First-principles data

## tetragonal NaLi₃SiO₄ (I4₁/a, No. 88)
DFT (r2SCAN) results
energy of formation: -2.5 eV/atom

## tetragonal K₂CdP₂O₇ (P-42₁m, No. 113)
DFT (r2SCAN) results
volume: 16 Å³/atom
measured: K2CdP2O7 (C2/c): volume 13.78 Å³/atom (diffraction)